Calculated properties

When an arsenic-on-sulfur substitution in B1 PbS (1 out of 16) is calculated with GGA-PBE, the energy of substitution is 1.66 eV.
When ReB2 (P63/mmc) is measured, the volume is 9.08 Å³/atom (diffraction). When hexagonal ReB2 is calculated with MACE-MPA-0 (machine-learned potential), the cell volume per atom is 9.3 Å^3/atom.
When a neutral Ni-on-Al antisite (site 2 of 4) in NiCu2Al4 [R3m] (28-atom cell, from the pure elements) is calculated with r2SCAN meta-GGA (remark: doubtful: it includes the strain energy of another functional's geometry), the formation energy is -0.57 eV.
Experiment gives InGaP2 (alloy, F-43m) a band gap of 1.9 eV (295 K). When CuAu-ordered InGaP2 [P-4m2] is calculated with WC, the calculated bandgap is 0.86 eV.
When the (1 0 0) facet of Y-Sc-Pb compound YScPb [I4/mmm] (6.7 Å thick layer) is calculated with GGA-PBE, the DOS within ~0.2 eV of EF is 1.550 states/eV per atom.
We ran r2SCAN meta-GGA on a neutral vacant antimony site (next to 1 Al, 2 Ga and 1 In) in indium gallium aluminum antimonide (In2GaAlSb4) [P1] (relative to the pure elements, supercell of 32 atoms) and found that its formation energy is 3.10 eV.
When HfGeSi4N8 [I-4] is calculated with PET-MAD-S 1.6 (machine-learned potential) (remark: doubtful: the cell is unstable against strain in DFT), the GH is 87.53 GPa, the VRH Young's modulus is 232.7 GPa, the Hill-averaged Poisson ratio is 0.329, the aggregate compressional wave velocity VP is 8.074 km/s, the transverse elastic wave velocity in the polycrystal is 4.072 km/s and the Debye temperature from elastic constants is 617.2 K.
We ran GGA-PBE on Li2ZnSi3 [P3m1] and found that its cell volume per atom is 15.7 Å^3/atom.
When sodium yttrium scandium sulfide (NaY2ScS4) [C2/m] is calculated with vdW-DF-cx (remark: doubtful: it includes the strain energy of another functional's geometry), the ΔEf is -2.17 eV per atom.
When a thin film exposing the (111) face of Au (roughly 12 Å in thickness, outermost Au sites occupied by Fe) is calculated with GGA-PBEsol, the DOS within ~0.2 eV of EF is 1.076 states/eV per atom, the spin polarization near the Fermi level is -70.00 % and the largest local spin magnetic moment μ_spin is 2.969 μB.
We ran GGA-PBE on a neutral Ni-on-Zr antisite in ZrNi2 [Fd-3m] (24-atom cell, Ni-rich) and found that its formation energy is -1.67 eV.
When the (1 0 0) facet of hafnium titanium nitride (HfTiN) [Cmmm] (3.5 Å thick layer) is calculated with revPBE, the DOS within ~0.2 eV of EF is 0.727 states/eV per atom.